{"compound": "Ti14Na3N18 (13-4) surface", "space_group": "C2/m, No. 12", "method": "r2SCAN", "surface energy γ [J/m²]": 1.08}
{"compound": "NbZr3P8", "space_group": "Pm, No. 6", "method": "r2SCAN", "atomic volume [Å³ per atom]": 16.4}
{"compound": "In3RhMgTb", "space_group": "Pmma, No. 51", "method": "r2SCAN+rVV10", "bulk modulus K [GPa]": 85}
{"compound": "MgTaCoZn", "space_group": "F-43m", "system": "(100) surface, no spin", "method": "r2SCAN", "electron work function [eV]": 3.58}
{"compound": "WVNa5S8", "space_group": "P-4, No. 81", "method": "r2SCAN", "E_f [eV/atom]": -1.11}
{"compound": "Fe4Lu3TbSi8 (101) surface", "space_group": "Pm, No. 6", "system": "spin-restricted", "method": "r2SCAN", "surface energy γ [J/m²]": 1.82}
{"compound": "Si9O2N6", "space_group": "P21", "system": "neutral N vacancy", "method": "r2SCAN", "change in net spin moment caused by a single vacancy [Bohr magnetons]": 1}
{"compound": "WO2 (tungsten dioxide)", "space_group": "P2_1/c, No. 14", "method": "r2SCAN+U", "atomic volume [Å³ per atom]": 12.0, "lab value": "volume 11.09 Å³/atom (diffraction)"}
{"compound": "Bi4TlK5S10", "space_group": "R-3m, No. 166", "method": "r2SCAN+rVV10", "E_f [eV/atom]": -0.91}
{"compound": "Zn2HgSe3", "space_group": "Cc, No. 9", "system": "As_Se", "method": "r2SCAN+rVV10, against HSE06's band edges", "deepest defect energy level (above the VBM or below the CBM, whichever is closer) [eV]": 0.37, "donor depth below Ec [eV]": 1.26, "energy of the defect's acceptor level (E_VBM = 0) [eV]": 0.37}
{"compound": "CoPrGe (001) surface", "space_group": "P4/nmm, No. 129", "system": "spin-restricted", "method": "r2SCAN", "surface energy γ [J/m²]": 0.47}
{"compound": "CdS", "space_group": "P63/mmc", "method": "r2SCAN+rVV10", "E_f [eV/atom]": -0.73, "lab value": "CdS (wurtzite, P63mc): formation enthalpy -144.3 kJ/mol, or -0.7478 eV/atom (298 K)"}
{"compound": "Sc5La3O12 (12-1) surface", "space_group": "Pm, No. 6", "method": "r2SCAN", "surface energy γ [J/m²]": 1.19}
{"compound": "Hg3Y2Na2", "space_group": "P4mm, No. 99", "method": "r2SCAN+rVV10", "atomic volume [Å³ per atom]": 26.5}
{"compound": "Mo3NaSe3 (21-30) surface", "space_group": "P6_3/m, No. 176", "method": "r2SCAN+rVV10", "surface energy γ [J/m²]": 0.37}
{"compound": "Bi2Pt9Tm", "space_group": "P-3m1, No. 164", "method": "r2SCAN", "atomic volume [Å³ per atom]": 17.4}